When Li3CuCl4 (space group Pmn2_1, orthorhombic) is calculated with r2SCAN, the total magnetic moment per atom is 0.00 μB per atom.
We ran r²SCAN+rVV10 on RbNaAgSbSe4 (space group I-4, tetragonal) and found that its crystal density is 4.53 g/cm^3, its energy above the lowest-energy combination of other phases is 21 meV atom⁻¹ and its E_coh is 3.03 eV/atom.
We ran r2SCAN on Ca15Ti15Tc2O48 (space group P1, triclinic) and found that its total magnetic moment per atom is 0.07 μB per atom.
When Sm3Sc2Pt3 (space group P6_3/mcm, hexagonal) is calculated with r2SCAN, the atomic volume is 22.8 A^3/atom.
We ran r2SCAN on La3Ge2 (space group R-3, rhombohedral) (remark: the magnetic order is undecided) and found that its largest local moment is 0.09 μ_B, its saturation magnetic polarisation J_s is 0.06 T and its abs(P(E_F)) is 0.00 %.
In experiments on In2O3 (Ia-3), the highest zone-centre phonon is 636 cm⁻¹ (at 10 K, by Raman spectroscopy, on a single crystal). When indium oxide (In2O3) (space group Pbca, orthorhombic) is calculated with HSE06, the Raman scattering efficiency of the strongest peak above 50 cm⁻¹ (HSE06) is 19.3 10⁻⁹ per cm and steradian, the HSE06 differential Raman cross section per unit volume summed over all non-LO lines above 50 cm⁻¹ is 125.6 10⁻⁹ per cm and steradian, the fraction of the total integrated Raman intensity in the strongest peak (HSE06) is 15 % and the ω_max(Γ) in HSE06 without LO-TO splitting is 627 cm^-1.
When KLa4Te5(10-17) surface (space group R-3m, rhombohedral) is calculated with r²SCAN+rVV10, the surface energy γ is 0.59 J m⁻².
We ran vdW-DF-cx on BaCuGe (space group P2_13, cubic) and found that its crystal density is 6.18 g/cm^3 and its total density of states (TDOS) at E_F is 0.43 per eV per atom.
In experiments on BaBiO2Cl (Cmcm), the band gap is 3.71 eV (powder, UV-vis diffuse reflectance). When BaBiO2Cl (space group Cmcm, orthorhombic) is calculated with HSE06, the computed band-gap energy is 4.34 eV.
Measurements on ZrGe2 (Cmcm) find a volume of 17.78 Å³/atom (diffraction). We ran r2SCAN on zirconium digermanide (ZrGe2) (space group Cmcm, orthorhombic) and found that its atomic volume is 18.2 A^3/atom.
We ran r2SCAN on the (111) surface of La2Al4O9 (space group Pbam) and found that its surface energy γ is 1.09 J m⁻².
We ran r2SCAN on RbPtCu5AlAs2 (space group P3m1, trigonal) and found that its crystal density is 7.33 g/cm^3, its energy above the lowest-energy combination of other phases is 61 meV atom⁻¹, its E_coh is 3.84 eV/atom and its total density of states (TDOS) at E_F is 0.19 per eV per atom.